{"formula": "Na3SbS4", "sg": "I-43m", "case": "(001) surface, 14.2 Å film", "xc": "HSE06@PBE", "E_vac − E_CBM [eV]": 3.8}
{"formula": "alpha-GeSe", "case": "2D sheet, number of layers: 1", "xc": "DFT (LDA)", "remark": "doubtful", "energy of cleavage [J/m2]": 0.4}
{"formula": "AsB", "sg": "#42", "case": "2D sheet, number of layers: 1", "xc": "DFT (LDA)", "E_vac − E_VBM [eV]": 5.1}
{"formula": "rock-salt SY", "sg": "#225", "xc": "DFT-PBE", "unit-cell edge length a [Å]": 5.526, "density ρ [g cm⁻³]": 4.760, "mean nearest-neighbor separation [Å]": 2.763, "S–neighbour distance averaged over the 6 closest atoms [Å]": 2.763, "experimental value": "a = 5.489 Å (powder X-ray diffraction), density 4.95 g/cm³ (cubic, theoretical density)"}
{"formula": "NbSiC2", "sg": "P63mc", "case": "neutral Si-on-C antisite (next to 1 Nb and 3 Si), 32-atom cell", "xc": "DFT (LDA)", "electronic DOS in a window of about ±0.4 eV centered on the Fermi energy [states/eV per atom]": 0.370}
{"formula": "InAlAs2", "sg": "P1", "case": "neutral In vacancy (site 2 of 3), 24-atom cell, from the pure elements", "xc": "DFT-r2SCAN", "energy of formation [eV]": 3.8}
{"formula": "InTe", "sg": "#225", "case": "bromine incorporated on the tellurium sublattice (BrTe), 1 of 16 replaced", "xc": "PET-OMAD-S (machine-learned potential)", "substitutional energy [eV]": -0.5}
{"formula": "In3Al2PAs4", "sg": "R3m", "case": "(11-20) surface, 4.2 Å film", "xc": "DFT-PBE", "E_vac − E_VBM [eV]": 5.4}
{"formula": "ZrO2", "sg": "P42/nmc", "case": "(100) surface, 9.1 Å film", "xc": "DFT-PBE", "calculated VBM–CBM gap [eV]": 2.9, "experimental value": "bulk ZrO2 (tetragonal, P42/nmc): band gap 5.8 eV"}
{"formula": "GeSSe3Sn", "sg": "#156", "case": "bismuth incorporated on the tin sublattice (BiSn), (0001)-oriented, in-plane biaxial strain of -1.6%, 1 of 4 sites doped", "xc": "SevenNet-l3i5+D3(BJ) (machine-learned potential)", "substitutional energy [eV]": 0.9}
{"formula": "Ti6CN5", "sg": "C2/m", "case": "(010) surface, 9.0 Å film", "xc": "optB88-vdW", "remark": "doubtful: it includes the strain energy of another functional's geometry", "surface energy per unit area [J/m2]": 3.0}
{"formula": "orthorhombic tridymite (O2Si)", "sg": "#20", "case": "(110) surface plane, slab thickness = 13.2 Å", "xc": "DFT-HSE06", "E_vac − E_VBM [eV]": 7.6, "experimental value": "O2Si (amorphous): ionisation energy 9.4 eV"}
{"formula": "C6NbTa2V3", "sg": "#174", "xc": "DFT (LDA)", "remark": "doubtful: it includes the strain energy of another functional's geometry", "formation energy referenced to the P-6 phases of VTaC2 and VNbC2 [meV/atom]": 1.430}
{"formula": "Ga2In2S3Se", "sg": "#156", "case": "mercury incorporated on the indium sublattice (HgIn) (next to 1 In and 3 Se), (0001)-oriented, in-plane biaxial strain of +1.5%, 1 of 8 sites doped", "xc": "PBE+D3(BJ)", "remark": "doubtful", "cell spin magnetic moment [μ_B]": 0.295, "maximum site-projected spin moment [μ_B]": 0.013}
{"formula": "tetragonal As2BaFe2", "xc": "CHGNet 0.3.0 (machine-learned potential)", "volume [Å³ per atom]": 20, "experimental value": "volume 20.43 Å³/atom (293 K, diffraction)"}
{"formula": "C", "sg": "#69", "case": "2D sheet, 2 layers thick", "xc": "SCAN", "electron work function [eV]": 4.3, "experimental value": "C (graphene, P63/mmc): work function 4.34 eV (monolayer, film)"}
{"formula": "Al12CoRu", "sg": "#38", "case": "neutral vacancy on the aluminum sublattice (VAl) (next to 10 Al and 1 Ru), relative to the pure elements, supercell of 28 atoms", "xc": "DFT-PBE", "energy of formation [eV]": 0.1}
{"formula": "scheelite-type YVO4", "sg": "I41/a", "case": "(001) surface, 5.6 Å film", "xc": "DFT-r2SCAN", "mean nearest-neighbor separation [Å]": 1.805, "vertical distance between the film's topmost and bottommost nuclei [Å]": 4.576, "shortest interatomic distance [Å]": 1.693}
{"formula": "Zr2Ti3N5", "sg": "R-3m", "case": "neutral H interstitial, 40-atom cell", "xc": "DFT-r2SCAN", "electronic DOS in a window of about ±0.4 eV centered on the Fermi energy [states/eV per atom]": 0.352}
{"formula": "Al2GaIn2P5", "sg": "#8", "case": "neutral vacancy on the phosphorus sublattice (VP) (next to 2 Al and 2 Ga), relative to the pure elements, supercell of 30 atoms", "xc": "PBE+D3", "remark": "doubtful: it includes the strain energy of another functional's geometry", "energy of formation [eV]": 3.9}
{"formula": "Sb2Se2SnTe2", "sg": "#160", "case": "bismuth incorporated on the tellurium sublattice (BiTe) (site 2 of 2), 1 of 8 replaced", "xc": "rev-vdW-DF2", "substitutional energy [eV]": 0.6}
{"formula": "BrCl2Li3", "sg": "#156", "case": "selenium incorporated on the bromine sublattice (SeBr) (site 1 of 2), with 12.5% selenium", "xc": "DFT-PBE", "maximum site-projected spin moment [μ_B]": 0.337}
{"formula": "AlO3Y", "sg": "#155", "case": "neutral yttrium interstitial (Y_i), relative to the pure elements, supercell of 40 atoms", "xc": "DFT-PBE", "energy of formation [eV]": 3.2}
{"formula": "SnGe", "sg": "P21/m", "case": "(010) surface, 4.4 Å film, hydrogen-capped", "xc": "DFT-r2SCAN", "E_vac − E_CBM [eV]": 3.4}